First-principles data

compound, space group, method, volume per atom [Å³/atom], expt.
μ-Nb6Co7, -, r2SCAN meta-GGA, 13.9, -
MgZrO3, R-3, r2SCAN meta-GGA, 11.6, -
Zr5In3C, P63/mcm, r2SCAN meta-GGA, 20.5, -
perovskite YbVO3, -, r2SCAN meta-GGA, 10.9, volume = 10.99 Å³/atom (diffraction)
Cr3Rh7, Amm2, r2SCAN meta-GGA, 13.5, -
PdSc2O4, I4/mmm, r2SCAN meta-GGA, 11.3, -
YCu2, I4/mmm, r2SCAN meta-GGA, 17.4, YCu2 (Imma): volume = 18.07 Å³/atom (diffraction)
SrCaSi, P-62m, r2SCAN meta-GGA, 30.3, SrCaSi (Pnma): volume = 30.63 Å³/atom (diffraction)